Calculated properties

HSE06+D3 predicts that P2S7 (#2) has a calculated widest DOS gap near the Fermi level EF of 2.972 eV and a calculated HOMO-LUMO gap of 2.972 eV.
LDA gives Sc3InAl2N6 (#8) a calculated widest DOS gap near the Fermi level EF of 1.166 eV and a calculated HOMO-LUMO gap of 1.166 eV.
HSE06 predicts that Se_{Cl} in Ba3SiCl2 (#71) (1 out of 10) has a calculated widest DOS gap near the Fermi level EF of 0.217 eV and a calculated HOMO-LUMO gap of 0.000 eV.
PBEsol0 gives neutral Vac_{Sb} (site 1 of 2) in ScBiSb2Te6 (#8) (30-atom supercell) a calculated widest DOS gap near the Fermi level EF of 1.029 eV and a calculated HOMO-LUMO gap of 0.000 eV.
HSE06 gives neutral Vac_{Al} (site 1 of 2) in In3GaAl2As6 (#8) (36-atom supercell) (remark: doubtful: the moment doesn't fit the electron count, so bands are partly filled on this k-mesh) a calculated widest DOS gap near the Fermi level EF of 0.651 eV, a calculated HOMO-LUMO gap of 0.000 eV, a cell spin magnetic moment of 1.5 μ_B and a maximum local spin moment of 0.321 μ_B.
HSE06 gives Rb2AgCoCl6 (#225) a calculated widest DOS gap near the Fermi level EF of 2.121 eV and a calculated HOMO-LUMO gap of 2.121 eV.
PBEsol gives B_{Si} in AgAlSiO4 (#82) (1 out of 5) a calculated widest DOS gap near the Fermi level EF of 2.063 eV and a calculated HOMO-LUMO gap of 0.000 eV.
HSE06 gives a neutral Ga interstitial in NbGaF6 (P312) (24-atom cell) a calculated widest DOS gap near the Fermi level EF of 2.595 eV, a calculated HOMO-LUMO gap of 0.000 eV and a cell spin magnetic moment of 1 μ_B.
PBE0-1/3 gives I_{Cl} (site 1 of 3) in CsCaMnCl6 (#5) (1 out of 18) (remark: doubtful) a calculated widest DOS gap near the Fermi level EF of 3.062 eV.
TASK gives Rb_{Ba} in Ba3W2O9 (#167) (1 out of 6) a calculated widest DOS gap near the Fermi level EF of 3.771 eV and a calculated HOMO-LUMO gap of 0.788 eV.
HSE06 gives Ge_{C} (site 1 of 2) in NaLaC2O6 (#26) (1 out of 8) (remark: doubtful: the cell isn't fully relaxed) a calculated widest DOS gap near the Fermi level EF of 6.096 eV and a calculated HOMO-LUMO gap of 6.096 eV.
HSE06 gives LiSr2AgO4 (#123) a calculated widest DOS gap near the Fermi level EF of 2.159 eV and a calculated HOMO-LUMO gap of 2.159 eV.
LC-ωPBE predicts that neutral Vac_{O} (next to 1 Mg, 2 Sn and 1 Zn) in ordered Mg1.5Zn0.5SnO4 (#44) (28-atom supercell) has a calculated widest DOS gap near the Fermi level EF of 7.307 eV and a calculated HOMO-LUMO gap of 7.307 eV.
HSE06 gives Sn_{Si} in HfSi2O6 (#15) (25% Sn substitution) a calculated widest DOS gap near the Fermi level EF of 5.866 eV and a calculated HOMO-LUMO gap of 5.866 eV.
HSE06 predicts that neutral Vac_{Mg} in MgGa2SnN4 (#6) (32-atom supercell) has a calculated widest DOS gap near the Fermi level EF of 0.841 eV, a calculated HOMO-LUMO gap of 0.841 eV, a cell spin magnetic moment of 2 μ_B and a maximum local spin moment of 0.693 μ_B.
HSE06 gives Cl substituting for S (site 1 of 2) in Cd2SSe (P-1) (1 in 9) a calculated widest DOS gap near the Fermi level EF of 0.687 eV and a calculated HOMO-LUMO gap of 0.000 eV.
HSE06 gives neutral Vac_{O} (site 6 of 6) in CdZn5O6 (#8) (24-atom supercell) a calculated widest DOS gap near the Fermi level EF of 1.660 eV and a calculated HOMO-LUMO gap of 1.660 eV.
HSE06 gives neutral Vac_{N} (next to 4 B) in AlBN2 (#115) (32-atom supercell) a calculated widest DOS gap near the Fermi level EF of 1.222 eV and a calculated HOMO-LUMO gap of 0.000 eV.
GFN1-xTB (tight binding) gives In2B25P27 (#44) (near pair) a calculated widest DOS gap near the Fermi level EF of 0.979 eV and a calculated HOMO-LUMO gap of 0.979 eV.
HSE06 predicts that Ir_{Cr} in C40 CrSi2 (1 out of 9) has a calculated widest DOS gap near the Fermi level EF of 0.295 eV and a calculated HOMO-LUMO gap of 0.000 eV. When undoped CrSi2 (P6222) is measured, the band gap is 0.3 eV (approximate value).
PBE0 predicts that Y3CuSnS7 (P63) has a calculated widest DOS gap near the Fermi level EF of 3.345 eV and a calculated HOMO-LUMO gap of 3.345 eV.
PBEsol gives LiTaO3 (#63) a calculated widest DOS gap near the Fermi level EF of 3.646 eV and a calculated HOMO-LUMO gap of 3.646 eV. Experiment gives LiTaO3 (R3c) an optical gap of 4.64 eV (single crystal, optical absorption).
r2SCANh gives Pd_{Si} in β-cristobalite SiO2 (#122) (1 out of 16) a calculated widest DOS gap near the Fermi level EF of 2.992 eV, a calculated HOMO-LUMO gap of 2.144 eV, a cell spin magnetic moment of 2 μ_B and a maximum local spin moment of 0.950 μ_B. Experiment gives undoped SiO2 (phase not stated) a band gap of 9.0 eV (300 K).
M06-2X predicts that β-Ga2O3 (#12) has a calculated widest DOS gap near the Fermi level EF of 8.184 eV and a calculated HOMO-LUMO gap of 8.184 eV. Measurements on Ga2O3 (C2/m) find a band gap of 4.9 eV (monoclinic).